Calculated properties

SnGeO4 in P2/c; HSE06; calculated energy band gap: 3.53 eV
Zn2AsP in Pca21; r2SCAN+rVV10; net magnetization: 0.00 μB per atom
NdZnPO in R-3m; HSE06 (remark: 4f moments left out); net magnetization: 0.00 μB per atom; vs measured: saturation moment per atom = 0.42 μB (trigonal rhombohedral bilayer triangular lattice, single crystal, in a saturating field, magnetization)
Mg3Ga3N5 in P2/m; r2SCAN; clamped-ion permittivity ε_∞ computed with the r2SCAN functional: 5.23
Ge3SiO8 in Pmmm, temperature: 300; r2SCAN; LTC in the direction of easiest heat flow at 300 K from the phonon Boltzmann equation at the r2SCAN level: 52.62 W/mK; direction-averaged phonon thermal conductivity of the isotopically pure crystal at 300 K from the Boltzmann transport equation with r2SCAN: 40.66 W/mK; four-phonon scattering fraction for heat-carrying modes at 300 K from the Boltzmann transport equation with r2SCAN: 2.5 %; κ-weighted median phonon MFP (r2SCAN, BTE, 300 K): 60.7 nm; phononic thermal conductivity κ_ph parallel to the crystallographic a axis at 300 K from the BTE at the r2SCAN level: 29.89 W/mK; r2SCAN lattice thermal conductivity κ_L in the b direction at 300 K from the phonon Boltzmann equation: 33.88 W/mK
Rb2Hg7S8 in P-3m1; HSE06; calculated energy band gap: 1.35 eV
Sr8Be2GeSi5B4O28 in P-4; r2SCAN; calculated density: 4.14 g/cm3; ΔE vs. competing phases: 34 meV atom⁻¹; cohesive energy E_c: 6.24 eV/atom
(100)-oriented NdWN3 surface in Pna21; r2SCAN (remark: 4f levels left out); ionization potential (IP): 5.27 eV
Mg4Hg2CdGa in I4/mcm; r2SCAN (remark: with spin-orbit coupling); ΔE vs. competing phases: 41 meV atom⁻¹
Ca4FeV3O12 in P-1; r2SCAN+U; calculated density: 4.30 g/cm3
KB3Se5 in P21212; r2SCAN; enthalpy of formation: -0.44 eV/atom
MgGa2SiAs4 in I-42m; HSE06; calculated energy band gap: 1.55 eV
Mo4Ga3Al17 in P321; r2SCAN; volume per atom: 15.2 Å^3/atom
CsVW2N6 in I41/a, temperature: 300; r2SCAN; c-axis lattice thermal conductivity at 300 K from the Boltzmann transport equation with r2SCAN: 0.80 W/mK
(010)-oriented BaRu2O4 surface in Pmmn; r2SCAN (remark: may be polar); E_surf: 1.67 J/m2
Cu4Mn13Al11Te32 in P3m1; r2SCAN+rVV10; shear modulus of elasticity: 15 GPa; tensile modulus: 40 GPa